Simulation summary

Compound & Space group & Case & experiment & Method & Result \\
\hline
BaFeCoAs₂ & I4̄m2, No. 119 & - & - & PBEsol & average DOS within approximately ±0.2 eV of the Fermi level 0.576 states/eV per atom \\
TaSe₂ & - & two-dimensional crystal, uniaxial strain of +2% in the sheet plane, transverse to the shortest primitive vector, no Poisson relaxation & - & WC & average DOS within approximately ±0.2 eV of the Fermi level 0.799 states/eV per atom; elastic strain energy 4.086 meV per atom; σ_2D (uniaxial, tensile positive) 1.966 N/m \\
hcp Ni & P6₃/mmc, No. 194 & - & Ni (Fm-3m): ordered moment 0.6 μB (for Ni, reduced to saturation at 0 K) & r2SCAN & average DOS within approximately ±0.2 eV of the Fermi level 1.603 states/eV per atom; Fermi velocity averaged over the Fermi surface 2.576 10⁵ m/s; spin polarisation near the Fermi level -82.40 %; largest local magnetic moment (spin contribution) 0.718 μ_B \\
AlSn & R3̄m, No. 166 & - & - & PBE+D3(BJ) & average DOS within approximately ±0.2 eV of the Fermi level 0.476 states/eV per atom; Fermi velocity averaged over the Fermi surface 14.12 10⁵ m/s; relative energy vs. the C2/m polymorph 53.19 meV per atom \\